First-principles data

chalcopyrite BeSiAs₂ in I4̄2d by r2SCAN -> largest thickness-shear coupling k² 0.5 %, maximum e31,f of a clamped film 0.18 C m⁻², maximum thin-film energy harvesting figure of merit 0.4 GPa
paraelectric SbSI in Pnma by r2SCAN+SOC -> intrinsic carrier density at 900 K 9.5e+15 cm⁻³
barium calcium palladium oxide BaCaPdO₃ in C2/m by r2SCAN -> ε∞ 5.57, ε0 − ε∞ 10.8, refractive index 2.36, refractive index anisotropy (Δn) 0.380, reflectivity below the band gap 0.164, electronic polarisability 13.2 Å³ per formula unit
fluornatrocoulsellite (Na₃CaMg₃AlF₁₄), at T = 300 K by r2SCAN -> frequency below which phonons contribute 50% of κL in 100 nm grains 98 cm^-1, frequency below which phonons contribute 90% of κL in 100 nm grains 407 cm^-1
erbium iron oxide ErFeO₃ in Pnma by r2SCAN+U and HSE06 -> ε∞ 4.95, ε0 − ε∞ 18.7, refractive index 2.22, refractive index anisotropy (Δn) 0.057, reflectivity below the band gap 0.144, electronic polarisability 7.50 Å³ per formula unit
zinc gallium aluminum telluride ZnGaAlTe₄ in I4̄ by r2SCAN+rVV10 and r2SCAN -> C16 0.2 GPa
B-V₂O₅, electrons as charge carriers by HSE06+SOC -> maximum power factor divided by relaxation time at 300 K 15 ×10¹⁰ W/(m K² s), maximum power factor divided by relaxation time at 600 K 32 ×10¹⁰ W/(m K² s), maximum power factor divided by relaxation time at 900 K 50 ×10¹⁰ W/(m K² s)
ZnIn₄P₄S in R3m by r2SCAN+SOC (remark: The undoped crystal's own electrons and holes change the coefficient by 10 μV/K or more up to 10¹⁸ per cm³ at 900 K, and the second set's often at heavier doping and lower temperature too. Those values hang on the gap, and on giving electrons and holes the same relaxation time. r2SCAN usually makes a gap too narrow. HSE06 gives these bands a gap of 1.36 eV) -> relaxation-time-normalized electrical conductivity of the undoped crystal parallel to the a axis at 600 K 0.00026 ×10¹⁸ per Ω m s, relaxation-time-normalized electrical conductivity of the undoped crystal parallel to the a axis at 900 K 0.011 ×10¹⁸ per Ω m s, relaxation-time-normalized electrical conductivity of the undoped crystal parallel to the c axis at 600 K 0.00022 ×10¹⁸ per Ω m s, relaxation-time-normalized electrical conductivity of the undoped crystal parallel to the c axis at 900 K 0.0091 ×10¹⁸ per Ω m s
delafossite CuCoO₂ in R3̄m, at T = 300 K by r2SCAN+U -> κph 120 W/(m K), monoisotopic lattice thermal conductivity 120 W/(m K), κph with boundary scattering for 100 nm grains 46 W/(m K), phonon thermal diffusivity Dph 40 mm²/s, volumetric specific heat at constant volume 2.99 MJ/(m³ K), anharmonic linewidth/frequency (heat-capacity-weighted, %) 1.2
ZnP2 in Pna21, holes by r2SCAN+SOC -> 300 K Seebeck coefficient when doped to 1e+18 carriers per cubic centimeter 554 μV K⁻¹, 300 K Seebeck coefficient when doped to 1e+19 carriers per cubic centimeter 358 μV K⁻¹, 300 K Seebeck coefficient when doped to 1e+20 carriers per cubic centimeter 188 μV K⁻¹, 300 K Seebeck coefficient when doped to 1e+21 carriers per cubic centimeter 88 μV K⁻¹
lanthanum platinum germanide LaPtGe in I4₁md by r2SCAN -> average linear thermal expansivity at T = 300 K 9.6 ppm/°C, average linear thermal expansion coefficient between 300 and 1000 K 9.9 ppm/°C, mean linear CTE at 300 K (full QHA) 10.1 ppm/°C, electronic contribution to the thermal expansion coefficient 0.1 ppm/°C, thermodynamic Gruneisen parameter (300 K) 1.72, thermal pressure coefficient γV at 300 K 3.0 MPa/K
NaGaGe₂O₆ in C2/c, hole transport by HSE06+SOC -> 600 K Seebeck coefficient when doped to 1e+18 carriers per cubic centimeter 786 μV K⁻¹, 600 K Seebeck coefficient when doped to 1e+19 carriers per cubic centimeter 588 μV K⁻¹, 600 K Seebeck coefficient when doped to 1e+20 carriers per cubic centimeter 391 μV K⁻¹, 600 K Seebeck coefficient when doped to 1e+21 carriers per cubic centimeter 203 μV K⁻¹
delta-LaB₃O₆ by r2SCAN -> dimensionless Fröhlich coupling strength for electrons 16.4, αh 6.90, averaged LO-phonon energy ELO 65 meV
Ba4O3F2 in C2/m by r2SCAN -> RMS atomic displacement (Ba, a axis, 298 K) 0.111 Å, rms displacement of Ba along the b axis at 298 K 0.103 Å, rms thermal displacement of Ba atoms parallel to c at 298 K 0.103 Å, RMS atomic displacement (O, a axis, 298 K) 0.117 Å, rms displacement of O along the b axis at 298 K 0.112 Å, rms thermal displacement of O atoms parallel to c at 298 K 0.117 Å
LaBS3 in P21/m, at 300 K by r2SCAN -> 3rd-order/2nd-order force ratio in percent for thermal displacements with classical statistics 17, four-phonon share of heat-carrying phonon scattering in per cent 21, 100 × κC/(κP + κC) 22
YCo(CN)₆ in P6₃/mmc by r2SCAN -> percent a-axis strain at 1% volumetric strain 0.50, percent expansion of the c axis for 1% volume expansion -0.01
BaAsS₂ in P2₁/c, electrons as charge carriers by HSE06+SOC -> 900 K Seebeck coefficient when doped to 1e+18 carriers per cubic centimeter -661 μV K⁻¹, 900 K Seebeck coefficient when doped to 1e+19 carriers per cubic centimeter -462 μV K⁻¹, 900 K Seebeck coefficient when doped to 1e+20 carriers per cubic centimeter -267 μV K⁻¹, 900 K Seebeck coefficient when doped to 1e+21 carriers per cubic centimeter -95 μV K⁻¹
calcium niobium nitride Ca₂NbN₃ in Cmce by r2SCAN (remark: has imaginary modes) -> largest imaginary phonon frequency -109 cm^-1, maximum phonon frequency 937 cm^-1
6H-SiC in P6₃mc by r2SCAN (remark: without LO-TO splitting) -> ω_max(Γ) 955 cm^-1 [experimental value: SiC (3C (zinc blende), F-43m): highest zone-centre phonon 797.5 cm⁻¹ (292 K, FTIR reflectance)]
hexagonal diamond Si in P6₃/mmc, at T = 600 K by r2SCAN -> 3rd-order/2nd-order force ratio in percent for thermal displacements with classical statistics 19, four-phonon share of heat-carrying phonon scattering in per cent 14, 100 × κC/(κP + κC) 0.00
ZnFeSi₂O₆ in C2/c by r2SCAN+U -> rms atomic displacement of zinc per Cartesian direction at 298 K 0.087 Å, rms atomic displacement of iron per Cartesian direction at 298 K 0.080 Å, rms atomic displacement of silicon per Cartesian direction at 298 K 0.067 Å, rms atomic displacement of oxygen per Cartesian direction at 298 K 0.087 Å
sodium zinc oxide Na₂ZnO₂ in P2₁/c, at T = 300 K by r2SCAN -> lattice thermal conductivity along the a axis within a single 100 nm grain 2.2 W/(m K), lattice thermal conductivity along the b axis within a single 100 nm grain 2.7 W/(m K), intragranular κ_lat along the c axis (grain size 100 nm) 2.3 W/(m K)
AgAsO₃ in C2/m by r2SCAN+SOC (remark: The undoped crystal's own electrons and holes change the coefficient by 10 μV/K or more up to 10¹⁹ per cm³ at 900 K, and the second set's often at heavier doping and lower temperature too. Those values, of which some even have their sign reversed, hang on the gap, and on giving electrons and holes the same relaxation time. r2SCAN usually makes a gap too narrow. HSE06 gives these bands a gap of 1.97 eV) -> Seebeck coefficient along the maximum-conductivity direction at zero doping and T = 600 K -140 μV K⁻¹, Seebeck coefficient along the maximum-conductivity direction at zero doping and T = 900 K -138 μV K⁻¹, zero-doping Seebeck coefficient at 600 K in the second most conductive principal direction -586 μV K⁻¹, zero-doping Seebeck coefficient at 900 K in the second most conductive principal direction -404 μV K⁻¹, thermopower S at 600 K (undoped, direction of third-highest electrical conductivity) -717 μV K⁻¹, thermopower S at 900 K (undoped, direction of third-highest electrical conductivity) -493 μV K⁻¹
Sr₂SnTe₂S₂ in P2₁/m, electrons as charge carriers by r2SCAN+SOC (remark: The undoped crystal's own electrons and holes change the coefficient by 10 μV/K or more up to 10¹⁸ per cm³ at 600 K and up to 10¹⁹ at 900 K, and the second set's often at heavier doping and lower temperature too. Those values hang on the gap, and on giving electrons and holes the same relaxation time. r2SCAN usually makes a gap too narrow. HSE06 gives these bands a gap of 0.87 eV) -> maximum S²σ/τ at 900 K for abs(S) ≥ 100 μV/K 35 ×10¹⁰ W/(m K² s)
NiZrTeO6 in P-31c by r2SCAN+U -> rms thermal displacement of O atoms parallel to c at 298 K 0.080 Å, O RMS displacement ⊥ c at 298 K 0.078 Å
LiNbO3-type ZnSnO3 in R3c by r2SCAN -> strongest IR peak position 415 cm^-1, infrared intensity IIR of the strongest IR-active phonon 1346 km/mol, total IR intensity 3430 km/mol, highest polar longitudinal optical phonon frequency 705 cm^-1
potassium thallium oxide KTlO in C2/m by r2SCAN+rVV10 -> calculated minimum direct band gap with spin-orbit coupling 2.10 eV
yttrium zirconium oxide Y₄Zr₃O₁₂ in P1̄, electrons as charge carriers by r2SCAN+SOC -> 300 K Seebeck coefficient when doped to 1e+18 carriers per cubic centimeter -587 μV K⁻¹, 300 K Seebeck coefficient when doped to 1e+19 carriers per cubic centimeter -390 μV K⁻¹, 300 K Seebeck coefficient when doped to 1e+20 carriers per cubic centimeter -202 μV K⁻¹, 300 K Seebeck coefficient when doped to 1e+21 carriers per cubic centimeter -72 μV K⁻¹
molybdenum oxide MoO₃ in Pc by HSE06 -> ε∞ 4.83, refractive index 2.20, refractive index anisotropy (Δn) 0.258, reflectivity below the band gap 0.140, electronic polarisability 7.27 Å³ per formula unit [experimental value: MoO3 (Pnma): electronic permittivity 5.7, refractive index 2.3]
C₅H₁₀N₂O in Cc by r2SCAN+rVV10 -> C-projected mean phonon frequency 831 cm^-1, H-projected mean phonon frequency 1634 cm^-1, O-projected mean phonon frequency 382 cm^-1, N-projected mean phonon frequency 749 cm^-1
alpha-BaSn(PO₄)₂, hole transport by HSE06+SOC -> 600 K Seebeck coefficient when doped to 1e+18 carriers per cubic centimeter 750 μV K⁻¹, 600 K Seebeck coefficient when doped to 1e+19 carriers per cubic centimeter 552 μV K⁻¹, 600 K Seebeck coefficient when doped to 1e+20 carriers per cubic centimeter 354 μV K⁻¹, 600 K Seebeck coefficient when doped to 1e+21 carriers per cubic centimeter 165 μV K⁻¹
stannite Cu₂ZnGeS₄ by r2SCAN -> powder SHG coefficient 38.6 pm/V, d_max for E(2ω) ∥ E(ω) 52.7 pm/V, Miller's ratio 0.107 pm/V